KClO2 (space group Cmcm) / HSE06 / calculated band gap: 3.97 eV
CoLi2O8W2 (space group P-1) / r²SCAN+U / net moment: 0.00 μB/atom
AlScTe3 (space group R3m) / rev-vdW-DF2 / calculated band gap: 0.43 eV
BeNiTa (space group Cmcm) / r²SCAN / energy of formation: -0.29 eV/atom
Gd2Mg3Tl3 (space group Cmmm) / LDA / volume: 23.6 Å³/atom
LiScSe2 (space group Pm) / r²SCAN+rVV10 / calculated least direct gap: 1.10 eV
In4KPt3 (space group P4/mmm) / r²SCAN / shear modulus: 23 GPa / Young's modulus: 65 GPa
Ag5Li7Se6 (space group P1) / HSE06 / calculated band gap: 1.78 eV
cobalt triphosphide skutterudite / r²SCAN+rVV10 / net moment: 0.00 μB/atom
Li3Ni4O8 (space group P-1) / r²SCAN+U / energy of formation: -1.36 eV/atom
B2F2O3Pb (space group Iba2) / HSE06 / calculated least direct gap: 6.55 eV
Sr2OsO5 (space group C2/c) / r²SCAN / energy of formation: -2.12 eV/atom
perovskite HgMnO3 / r²SCAN+U / density: 9.38 g/cm³ / energy above competing phases: 134 meV/atom
Cs3F6La (space group C2/m) / r²SCAN / net moment: 0.00 μB/atom
h-lithium borohydride / PBE / energy of formation: -0.31 eV/atom; vs measured: LiBH4 (Pnma): formation enthalpy = -190.8 kJ/mol (298 K)
AcNaPd2 (space group Fm-3m) / r²SCAN / energy of formation: -0.44 eV/atom
FLi3O (space group R-3m) / r²SCAN, harmonic / lowest optical phonon at Γ (negative if imaginary) by r2SCAN: 94 cm⁻¹ / highest phonon at Γ without the LO shift by r2SCAN: 666 cm⁻¹ / lowest phonon among the waves that double the cell (negative if imaginary) by r2SCAN: 70 cm⁻¹ / most imaginary phonon (negative, or 0 if there is none) by r2SCAN: -51 cm⁻¹ / top of the phonon spectrum by r2SCAN: 726 cm⁻¹
CsCu2LaS4 (space group Pc) / r²SCAN / net moment: 0.00 μB/atom
chalcopyrite copper indium sulfide / r²SCAN / energy of formation: -0.65 eV/atom; vs measured: formation enthalpy = -221.7 kJ/mol
Li3Se4Ta (space group P-43m) / G0W0 with the Bethe-Salpeter equation (from r²SCAN) (remark: estimated for the indirect exciton, with the direct one at 3.36 eV) / calculated optical gap by G0W0 and the Bethe-Salpeter equation: 3.04 eV
BaFe2Ge2 (space group I4/mmm) / r²SCAN+rVV10 / density: 6.22 g/cm³ / energy above competing phases: 156 meV/atom / cohesive energy: 4.28 eV/atom / states at Fermi level: 0.69 per eV per atom
B7Si5U3 (space group Pm) / r²SCAN / volume: 13.1 Å³/atom
lithium metaphosphate (space group I-42d) / HSE06 / volume: 11.5 Å³/atom; vs measured: LiPO3 (P21/c): volume = 11.91 Å³/atom (diffraction)
π-lutetium borate / r²SCAN / volume: 10.4 Å³/atom; vs measured: LuBO3 (R-3c): volume = 11.31 Å³/atom (diffraction)